Computed values

r²SCAN, for the best-conducting or the mean polarisation run on NVZr (P4/nmm) (remark: above a zero of ε1 at 1.62 eV that is too damped to count) finished: energy ħω_pl of the lowest plasma resonance (highest-conductivity or mean polarisation) = 15.97 eV
r²SCAN's bands fitted to HSE06's (with spin-orbit coupling) run on BaIn2Te4 (Cccm) finished: Eg of the adopted band structure in HSE06 with spin-orbit interaction = 1.40 eV
r²SCAN+rVV10 run on AlLiSe2 (I-42d) finished: Debye velocity vD = 2.62 km s⁻¹, max. P-wave velocity VP over all directions = 4.81 km s⁻¹, min. single-crystal sound speed (all directions) = 1.75 km s⁻¹, polycrystalline acoustic impedance = 15.5 MRayl, Cahill–Watson–Pohl κL,min at room temperature = 0.60 W/(m K)
r2SCAN meta-GGA run on Ba3DyIrO9Ru (P63mc) finished: formation enthalpy = -2.45 eV/atom
HSE06+D3 run on Ag2GeS2Se (Cmc21) finished: theoretical lowest direct bandgap = 1.59 eV, theoretical band gap with SOC = 1.58 eV, density ρ = 5.27 g/cc, energy relative to the most stable decomposition products = 20 meV per atom
r²SCAN with independent particles and r²SCANh's gap run on O11Te4Tm2 (C2/c), gap: own, wavelength: 589, thickness: 500 finished: polarization anisotropy of the absorption onset = 0.04 eV, α at λ = 589 nm = 0.00 per μm, theoretical maximum solar cell efficiency for a film 500 nm thick = 0.0 %, ε∞ (IPA) = 4.36, νd = 27.1
derived from AMSET without the carriers' screening of phonons (r²SCAN's bands fitted to HSE06's, with spin-orbit coupling), and from the phonons' Boltzmann equation (r²SCAN+rVV10) run on orthorhombic AsCa3N finished: peak p-type ZT at 600 K with the lattice thermal conductivity scaled from 300 K = 0.192
r²SCAN+rVV10 run on Ba2BiSn2 (Immm) finished: mean atomic volume = 36.7 Å³ per atom
HSE06 hybrid DFT run on CdMg3Se4 (P-43m) finished: theoretical lowest direct bandgap = 3.03 eV
r2SCAN meta-GGA run on N4YZr3 (Cmmm) finished: theoretical bandgap energy = 0.00 eV
AMSET without the carriers' screening of phonons (r²SCAN's bands fitted to HSE06's, with spin-orbit coupling) run on AgFSrTe (P4/nmm) finished: μp at 600 K from AMSET = 7 cm²/Vs, p-type PF_max (AMSET, 600 K) = 3.5 μW/(cm K²), S (AMSET, p = 10¹⁹ cm⁻³, T = 600 K) = 363 uV/K, figure of merit zT at 600 K and optimal hole doping, using an assumed value of κl = 0.16, AMSET hole mobility along the second-best axis at 600 K = 10 cm²/Vs, polar optical phonon scattering rate of holes in the pure crystal at 600 K = 364.4 per ps
r²SCAN+rVV10 run on AgCdGaTe3 (Cm) finished: formation enthalpy = -0.35 eV/atom
r2SCAN meta-GGA run on FeB-type HfSi (Pnma) finished: fraction of the positive contribution to thermal expansion canceled by modes with negative Grüneisen parameters at room temperature (r2SCAN) = 0.00 %, αV/3 at room temperature (r2SCAN, full QHA) = 7.7 ppm/K
r²SCAN+rVV10 run on BBa3BiO3 (P63/mmc) finished: lattice thermal conductivity along the a axis at room temperature from the Boltzmann transport equation with r2SCAN = 1.89 W/(m K), component of the lattice thermal conductivity tensor along b at room temperature (DFT-r2SCAN, BTE) = 1.89 W/(m K), lattice thermal conductivity along [001] at room temperature obtained by solving the BTE with r2SCAN force constants = 1.71 W/(m K), Λ at κ_cum/κL = 0.5 (r2SCAN phonon BTE, 300 K) = 28.2 nm, Tr(κL)/3 of the isotopically pure material at room temperature (BTE, r2SCAN functional) = 1.88 W/(m K), relative weight of four-phonon processes in the scattering of heat-conducting phonons at room temperature (r2SCAN Boltzmann transport) = 9.5 %
r2SCAN meta-GGA run on BiGd (P4/mmm) finished: formation enthalpy = -0.77 eV/atom
r2SCAN meta-GGA run on CaZnSn (P63mc) finished: mean atomic volume = 23.6 Å³ per atom; vs experiment: volume = 23.86 Å³/atom (diffraction)
r2SCAN meta-GGA run on Co4FeGa2V (I41/amd) finished: net spin moment = 0.88 μB/atom
r²SCAN+DMFT at 600 K with a fixed double counting run on Mn7Pd9 (I4/mmm) finished: resistivity change with the assumed scattering rate scaled by 0.1 = 13 %, DMFT power factor in the paramagnetic state at 600 K = 7.3 μW/(cm K²), paramagnetic-state electron thermal conductivity at 600 K from dynamical mean-field theory = 13.5 W/(m K)
r2SCAN meta-GGA run on Sc7Al3 (Cmmm) finished: B0 = 68 GPa
r2SCAN meta-GGA run on Fe9Ge2Zn (I4/mmm), (118) face finished: surface energy γ = 1.90 J/m²
r²SCAN+rVV10 run on In3GaSb4 (I-42m) finished: shear modulus = 25 GPa, Young's modulus of elasticity = 64 GPa
r2SCAN meta-GGA run on AuRu2Sc3 (P-3m1), (10-13) face finished: E_vac − EF = 3.92 eV
derived from AMSET without the carriers' screening of phonons (r²SCAN's bands fitted to HSE06's, with spin-orbit coupling), and from the phonons' Boltzmann equation (r²SCAN) run on AlCOSc (R-3m), temperature: 300 finished: peak n-type ZT at room temperature with the calculated lattice thermal conductivity = 0.0316
perturbation theory (r²SCAN) run on P14Sr3 (P21/c) finished: high-frequency dielectric constant used as input to AMSET = 7.1
Boltzmann equation in r²SCAN run on BeGe2N4Zn (I-4) finished: wave-like tunneling fraction of the lattice thermal conductivity at room temperature from the Boltzmann transport equation with r2SCAN = 0.20 %, max-to-min anisotropy ratio of the phonon thermal conductivity at room temperature from r²SCAN BTE calculations = 1.22, lowest directional κL at room temperature (r2SCAN, phonon BTE) = 47.41 W/(m K), average phonon linewidth-to-frequency ratio at room temperature from the Boltzmann transport equation with r2SCAN = 0.34 %, κl,avg at room temperature (r²SCAN) = 50.9 W/(m K)
Boltzmann equation in r²SCAN+rVV10 run on GeHLaZn (P3m1) finished: wave-like tunneling fraction of the lattice thermal conductivity at room temperature from the Boltzmann transport equation with r2SCAN = 0.78 %, max-to-min anisotropy ratio of the phonon thermal conductivity at room temperature from r²SCAN BTE calculations = 1.48, lowest directional κL at room temperature (r2SCAN, phonon BTE) = 7.39 W/(m K), average phonon linewidth-to-frequency ratio at room temperature from the Boltzmann transport equation with r2SCAN = 0.86 %, mean κ_lat at room temperature obtained by solving the phonon Boltzmann equation with r2SCAN force constants = 9.75 W/(m K), r²SCAN+rVV10 κl,avg at room temperature and grain size d = 20 nm = 3.43 W/(m K)
G0W0@r²SCAN run on CaClO2Sb (Cmcm) finished: G₀W₀ valence-band complexity factor = 9.1, G0W0 hole effective mass along the lightest direction = 0.78 m_e, assured hole complexity factor (G0W0) = 9.1, assured hole density-of-states effective mass (G0W0) = 8.64 m_e
r²SCAN+rVV10 run on PbTe3 (P4/mmm) finished: net spin moment = 0.00 μB/atom
r2SCAN meta-GGA run on AuHfPt (P4/nmm) finished: B0 = 187 GPa
r2SCAN meta-GGA run on AgPb4 (Ccce) finished: mean atomic volume = 29.1 Å³ per atom
r²SCAN+U run on HfO4V (C2/m) finished: αV/3 (r2SCAN+U, full QHA, 300 K) = 1.8 ppm/K, proportion of the positive part of the thermal expansion coefficient α at room temperature cancelled by phonons with Grüneisen parameter γ < 0, from r2SCAN with a Hubbard U correction = 54 %
r2SCAN meta-GGA run on SrIn2O4 (P21/c) finished: formation enthalpy = -2.11 eV/atom